Calculated properties

## In3PAsSb(010) surface in Imm2, 6.6 Å slab
hybrid DFT (HSE06) results
theoretical E_gap: 0.80 eV

## In2PSb(11-20) surface in R-3m, 4.0 Å slab
DFT (PBEsol) results
theoretical E_gap: 0.00 eV

## orthorhombic Ta3N5(001) surface, 15.4 Å slab
optB88-vdW results
theoretical E_gap: 1.14 eV

## Mg2ZnO3 in Immm
HSE06@PBE results
theoretical E_gap: 4.49 eV

## Cd2SeTe in P3m1, (11-20) surface, 4.5 Å film
DFT (r2SCAN) results
theoretical E_gap: 2.58 eV

## antifluorite Mg2Ge(111) surface in Fm-3m, 11.0 Å slab
HSE06@PBE results
theoretical E_gap: 0.96 eV
observed: bulk Mg2Ge (Fm-3m): band gap 0.57 eV

## YInTeSe in R3m, (11-20) surface, 4.2 Å film
DFT (LDA) results
theoretical E_gap: 1.67 eV

## α-cristobalite SiO2 in P41212
revPBE results
theoretical E_gap: 5.99 eV
observed: SiO2 (quartz, P3121): band gap 9.0 eV (approximate)

## rutile GeO2(110) surface, 15.7 Å slab
DFT (PBEsol) results
theoretical E_gap: 1.44 eV
observed: bulk GeO2 (rutile, P42/mnm): band gap 4.68 eV (10 K, optical absorption)

## rock-salt AlN(110) surface, 7.2 Å slab
PBE+D3(BJ) results
theoretical E_gap: 0.77 eV
observed: bulk AlN (wurtzite, P63mc): band gap 6.2 eV (298 K)

## HgZnS2 in P3m1, (11-20) surface, 5.9 Å film
HSE06@PBE results
theoretical E_gap: 2.80 eV

## 2H-SiC in P6_3mc
DFT (PBEsol) results
theoretical E_gap: 2.12 eV
observed: band gap 3.2 eV (2H)